InAl5PAs5 in Cm, neutral In-on-Al antisite (site 3 of 5), 36-atom cell | HSE06@PBE | calculated max. energy gap near EF: 1.914 eV | calculated HOMO-LUMO gap: 1.914 eV
AsGeSe, neutral V_Se defect in a sheet, 24-atom supercell | HSEsol | calculated max. energy gap near EF: 1.970 eV | calculated HOMO-LUMO gap: 1.970 eV
zirconium orthogermanate (ZrGeO4) in Cmmm, No. 65, neutral Zr_Ge defect, 24-atom supercell | HSE06@PBE | calculated max. energy gap near EF: 3.971 eV | calculated HOMO-LUMO gap: 3.971 eV
GeN4Si2 in Pm, No. 6, Se_N defect (site 6 of 8), substituted fraction x = 1/16 | revPBE+D3(BJ) | calculated max. energy gap near EF: 1.509 eV | calculated HOMO-LUMO gap: 0.468 eV
rutile titanium(IV) oxide, In_Ti defect, (001)-oriented, in-plane biaxial strain of +1.2%, 1 of 8 sites doped | GFN1-xTB (tight binding) | calculated max. energy gap near EF: 1.553 eV | calculated HOMO-LUMO gap: 0.000 eV; vs measured: undoped TiO2 (rutile, P42/mnm): band gap 3.05 eV (approximate)
WMo3Se8 in Pmm2, neutral Se vacancy (site 1 of 4), 24-atom cell | HSE06 | calculated max. energy gap near EF: 0.632 eV | calculated HOMO-LUMO gap: 0.632 eV
Ga2SSe in P-6m2, No. 187, neutral S_Ga defect (next to 1 Ga and 3 Se), 32-atom supercell | HSE06@PBE | calculated max. energy gap near EF: 1.038 eV | calculated HOMO-LUMO gap: 1.038 eV | total magnetic moment per cell: 0.999 Bohr magnetons | highest spin magnetic moment among all atomic sites: 0.230 Bohr magnetons
O6Pb2ScTa in Amm2, No. 38, neutral V_O defect (next to 2 Sc), 30-atom supercell | AM05 | calculated max. energy gap near EF: 1.556 eV | calculated HOMO-LUMO gap: 0.927 eV
niobium oxide trichloride (NbOCl3) in P-42_1m, No. 113 | r²SCAN+D3(BJ) | calculated max. energy gap near EF: 3.179 eV | calculated HOMO-LUMO gap: 3.179 eV
S5Se3Sn4 in R3m, No. 160 | PBEsol | calculated max. energy gap near EF: 0.588 eV | calculated HOMO-LUMO gap: 0.588 eV; vs measured: SnS1.25Se0.75 (alloy, P-3m1): optical gap 1.71 eV (300 K, piezoreflectance)
Ga2S2Te in I41md, neutral Te-on-S antisite, 30-atom cell | LDA | calculated max. energy gap near EF: 1.543 eV | calculated HOMO-LUMO gap: 1.543 eV
AlGaS3 in C2/m, No. 12 | rSCAN | calculated max. energy gap near EF: 1.813 eV | calculated HOMO-LUMO gap: 1.813 eV